Calculated properties

| Compound | Symmetry | Theory | Volume [Å^3/atom] | measured |
|---|---|---|---|---|
| Pd4Pt4Bi | I4/mmm | r2SCAN | 16.0 | - |
| Ir4 Nb5 Pt1 | P4/mmm, tetragonal | r2SCAN | 15.9 | - |
| Gd2 Pd6 Si1 | R-3m, rhombohedral | r2SCAN | 17.7 | - |
| Mn1 Ni2 Ta1 | P4/mmm, tetragonal | r2SCAN | 12.5 | - |
| In2ZrBr4Cl2 | C2/m | r²SCAN+rVV10 | 30.0 | - |
| In1 K3 Se6 Y2 | C2/m, monoclinic | r²SCAN+rVV10 | 28.1 | - |
| C7H5BiMoO2 | C2/c, monoclinic | r²SCAN+rVV10 | 12.5 | - |
| Zr6CuAl2 | P-62m | r2SCAN | 20.6 | - |
| Ag1 Mn1 Sn1 Te3 | P2_1/m, monoclinic | r²SCAN+rVV10 | 27.5 | - |
| Br8 Cd2 Cs1 Np1 | P-3, trigonal | r²SCAN+rVV10 | 35.1 | - |
| Ag1 Li1 Sb2 Se4 | P2/m, monoclinic | r2SCAN | 23.6 | - |
| C1 Fe1 In1 Mn2 | P4/mmm, tetragonal | r2SCAN | 13.1 | - |
| Al1 As1 S3 | C2/m, monoclinic | r²SCAN+rVV10 | 21.7 | - |
| Ba1 Ca1 Ga1 Ge1 N1 | P2_1/m, monoclinic | r2SCAN | 23.2 | - |
| Ga1 La1 Mn1 O5 | Pbam, orthorhombic | r²SCAN+U | 11.9 | - |
| Ca6Pt3Ag | P21/m | r2SCAN | 27.1 | - |
| F8 Gd1 Li2 Sm1 | I-4, tetragonal | r2SCAN | 12.5 | - |
| Mn2CoGe | P4/mmm | r2SCAN | 13.3 | - |
| B1 O4 V1 | P-1, triclinic | r2SCAN | 11.8 | - |
| Cl6 Cs2 Li1 Pu1 | Fm-3m, cubic | r²SCAN+rVV10 | 29.0 | - |
| Ni2CoTe4 | Imma | r2SCAN | 21.3 | - |
| SrEuW4O12 | Pmm2 | r²SCAN+U | 13.2 | - |
| FeNiRh2 | P4/mmm | r2SCAN | 12.8 | - |
| C12H6O4·2H2O | P-1, triclinic | r²SCAN+rVV10 | 9.6 | volume = 10.78 Å³/atom (293 K, diffraction) |